{"compound": "vacancy-ordered double perovskite cesium tellurium bromide", "method": "optB86b-vdW", "lattice parameter along the a axis [Å]": 10.882, "experimental value": "a = 10.869 Å (powder, synchrotron X-ray diffraction)"}
{"compound": "calcium oxide", "method": "r2SCAN+rVV10", "C33 [GPa]": 242, "C44 [GPa]": 79.3, "C66 [GPa]": 79.3, "experimental value": "C44 80.32 GPa (rock salt, 298 K, sound velocities)"}
{"compound": "tetragonal CsPb2Br5", "space_group": "I4/mcm", "method": "r2SCANh", "rigidity modulus μ of the isotropic aggregate [GPa]": 8.94, "E_iso [GPa]": 22.2, "isotropic Poisson's ratio": 0.244, "C11 [GPa]": 31.4, "C12 [GPa]": 18.6, "C13 [GPa]": 7.4}
{"compound": "KSi₂P₃", "space_group": "C2/c, monoclinic", "method": "DFT (LDA)", "E_form [eV atom⁻¹]": -0.4}
{"compound": "rock-salt tin telluride", "method": "LAK", "calculated E_g (direct) [eV]": 0.41, "experimental value": "band gap 0.3 eV (0 K)"}
{"compound": "chalcopyrite CdSiAs2", "space_group": "I-42d", "method": "DFT-r2SCAN", "calculated E_g (direct) [eV]": 1.09, "experimental value": "band gap 1.55 eV"}
{"compound": "zinc-blende BP", "space_group": "F-43m", "method": "RPBE", "rigidity modulus μ of the isotropic aggregate [GPa]": 158, "E_iso [GPa]": 355, "isotropic Poisson's ratio": 0.119, "C11 [GPa]": 330, "C12 [GPa]": 67.9, "C13 [GPa]": 67.9, "experimental value": "shear modulus 157 GPa (polycrystal, derived from nanoindentation modulus and X-ray bulk modulus), Young's modulus 324 GPa, Poisson's ratio 0.19, C11 354 GPa (single crystal, picosecond interferometry at room temperature), C12 83 GPa (single crystal, picosecond interferometry at room temperature)"}
{"compound": "lutetium nickel borocarbide", "space_group": "I4/mmm, tetragonal", "method": "MS2", "bulk modulus B_0 [GPa]": 205}
{"compound": "rutile ZnF2", "space_group": "P42/mnm", "method": "PBE0", "remark": "the highest of several in any direction", "ω_LO(Γ) [cm^-1]": 495}
{"compound": "Heusler Pd2TiSn", "space_group": "Fm-3m", "method": "vdW-DF3-opt2", "volume [A^3/atom]": 17}
{"compound": "L12 trinickel aluminide", "method": "OFR2", "lattice parameter along the a axis [Å]": 3.520, "experimental value": "a = 3.56 Å"}
{"compound": "LaCu₂", "space_group": "P6/mmm, hexagonal", "method": "DFT-r2SCAN", "lattice parameter along the a axis [Å]": 4.303, "lattice parameter c [Å]": 3.875, "experimental value": "a = 4.346, c = 3.82 Å (300 K, powder X-ray diffraction)"}
{"compound": "hexagonal perovskite Ba₅Ta₄O₁₅", "method": "DFT (LDA)", "remark": "of the electrons alone, at long wavelengths", "n": 2.21, "refractive index anisotropy (Δn)": 0.111}
{"compound": "olivine lithium magnesium phosphate", "method": "DFT-r2SCAN", "high-frequency relative permittivity": 2.58}
{"compound": "rutile TiO2", "space_group": "P42/mnm", "system": "on the r2SCAN structure", "method": "HSE06 with spin-orbit coupling", "calculated E_g (direct) [eV]": 3.38, "experimental value": "smallest direct gap 3.2 eV (rutile)"}
{"compound": "antifluorite lithium telluride", "system": "on the r2SCAN structure", "method": "RPA", "E_coh [eV atom⁻¹]": 2.91, "experimental value": "cohesive energy 2.97 eV per atom (heats of formation)"}
{"compound": "hashemite (barium chromate)", "method": "BLYP", "lattice parameter along the a axis [Å]": 9.213, "b [Å]": 5.826, "lattice parameter c [Å]": 7.517, "experimental value": "a = 9.117, b = 5.526, c = 7.335 Å (powder X-ray diffraction at ambient conditions, on the paper's own axes)"}
{"compound": "Mn5Si3-type Y₅Si₃", "method": "r2SCAN+rVV10", "E_coh [eV atom⁻¹]": 5.32}
{"compound": "delta-MoN", "space_group": "P63mc", "method": "DFT-PBE", "rigidity modulus μ of the isotropic aggregate [GPa]": 211, "E_iso [GPa]": 522, "isotropic Poisson's ratio": 0.238, "C11 [GPa]": 534, "C12 [GPa]": 185, "C13 [GPa]": 217, "experimental value": "shear modulus 190 GPa (ultrasonic sound velocities)"}
{"compound": "La3Ni", "space_group": "Pnma", "method": "r2SCAN+rVV10", "E_form [eV atom⁻¹]": -0.2, "experimental value": "formation enthalpy -52.1 kJ/mol"}
{"compound": "Rb₂Zn₃(SeO₃)₄", "space_group": "P2₁/c, monoclinic", "method": "revPBE", "E_form [eV atom⁻¹]": -1.1}
{"compound": "CsTmZnTe₃", "space_group": "Cmcm, orthorhombic", "method": "r2SCAN0", "E_form [eV atom⁻¹]": -1.4}
{"compound": "cadmium telluromolybdate", "space_group": "P4̄2₁m, tetragonal", "method": "optB88-vdW", "lattice parameter along the a axis [Å]": 5.314, "lattice parameter c [Å]": 9.093, "experimental value": "a = 5.284 Å (tetragonal)"}
{"compound": "EuF3", "space_group": "Pnma", "method": "LAK", "E_form [eV atom⁻¹]": -4.1, "experimental value": "formation enthalpy -1619 kJ/mol"}